Computed values

According to HSE06, rhombohedral Ga in R-3m (at 1 GPa) has a density of states within about 0.4 eV of the Fermi level of 0.183 states/eV per atom.
At the HSE06 level, tetragonal Ag2 Ni1 W1 in P4/mmm shows a lowest optical phonon at the zone centre (negative if imaginary) of 54.73 cm⁻¹.
At the PBEsol level, trigonal Ag1 Si2 Sr1 Zn2 in P-3m1 shows an energy of formation of -0.15 eV/atom.
According to SevenNet-0 (machine-learned potential), triclinic B2 Ba1 S5 Sr1 in P1 has an elastic Debye temperature of 178.7 K.
According to PBEsol, tetragonal Cu2 La1 Lu1 O2 S2 in P4mm has a static permittivity of 22.2.
At the SevenNet-l3i5 (machine-learned potential) level, monoclinic Ca2 N2 S1 in C2/c (+1.6% uniaxial strain along [010]) shows a lowest optical phonon at the zone centre (negative if imaginary) of 114.9 cm⁻¹.
According to HSE06, MnInNO in Pmc21 (remark: not the ground state) has a net moment of 1.25 μB/atom.
At the rigid-ion Morse (force field) level, Ruddlesden-Popper Ba2ZrO4 in I4/mmm (+4.5% shear strain between [110] and [001]) shows an energy relative to the unstrained cell of 3.225 meV/atom and a shear stress of 1.360 GPa.
At the r2SCAN level, orthorhombic Mg3 S2 Te1 in Cmc21 shows a mean distance from S to its 4 nearest neighbours of 2.460 Å.
At the r2SCAN level, trigonal Ga1 In2 N6 Sc3 in P3m1 (+1.12% shear strain between [1-100] and [0001]) shows a lowest optical phonon at the zone centre (negative if imaginary) of 57.76 cm⁻¹, a mean electronic relative permittivity of 6.258 and a long-wavelength refractive index (mean over directions) of 2.502.
When Lu2 O7 Si2 (beta (type C), C2/m) is measured, the Young's modulus is 198 GPa (ceramic, 300 K, nanoindentation). At the PBEsol level, monoclinic Lu2 O7 Si2 in P21/c shows a shear modulus (Hill average) of 69.67 GPa, a Young's modulus (Hill average) of 180.6 GPa, a Poisson's ratio (Hill average) of 0.296, a longitudinal speed of sound in a polycrystal of 6.168 km/s and a transverse speed of sound in a polycrystal of 3.320 km/s.
According to MS-B86bl, ScRu6P4 in P-6m2 has a density of states within about 0.4 eV of the Fermi level of 0.432 states/eV per atom.
According to RPA@r²SCAN, wurtzite BeTe in P63mc has an energy of formation of -0.56 eV/atom.
According to r²SCAN+rVV10, rhombohedral Ge1 S2 Sb2 Te2 in R3m has a lattice constant a of 4.048 Å, a lattice constant c of 40.10 Å, a density of 5.561 g/cm³, a mean distance to the nearest neighbour of 2.809 Å, a shortest distance from S to its first shell of neighbours of 2.690 Å and a longest distance from S to its first shell of neighbours of 2.904 Å.
At the LDA level, monoclinic Cd1 Cl2 O2 Sn2 in C2/m shows an energy of formation of -1.40 eV/atom.
At the PET-OMAD-S (machine-learned potential) level, Cs3KSe2 in P-4m2 (remark: without LO-TO splitting) shows a top optical phonon of 123 cm-1.
At the GLLB-SC level, hexagonal C3 Si2 Ti1 in P63mc shows a mean electron mass of 1.35 m_e.
At the HSE06 level, trigonal As2 La1 Ni2 Zn1 in P-3m1 shows a lowest optical phonon at the zone centre (negative if imaginary) of 89.06 cm⁻¹.
At the HSE06 level, monoclinic ordered In0.5Ga0.25Al0.25As0.75P0.25 in Cm (-2% biaxial strain in the (001) plane) shows a lowest optical phonon at the zone centre (negative if imaginary) of 51.05 cm⁻¹.
At the r2SCAN level, tetragonal ordered SrZr0.5Ti0.5N2 in P4mm (remark: doubtful) shows a mean electron mass of 0.35 m_e.
At the rev-vdW-DF2 level, monoclinic Au1 P1 S2 in Pm (-1% biaxial strain in the (100) plane) shows a lowest optical phonon at the zone centre (negative if imaginary) of 93.25 cm⁻¹.
At the PBEsol level, tetragonal Ga1 O4 Ta1 in I41md shows a static permittivity of 39.2.
In the lab, O2 Si1 (P3221) shows a volume of 12.56 Å³/atom (diffraction). At the r²SCAN+D3(BJ) level, tetragonal O2 Si1 in I-4 shows a volume of 15.5 Å³/atom.
At the r²SCAN+D3(BJ)-ATM level, InGaAlAs3 in Cc shows a volume of 24.3 Å³/atom.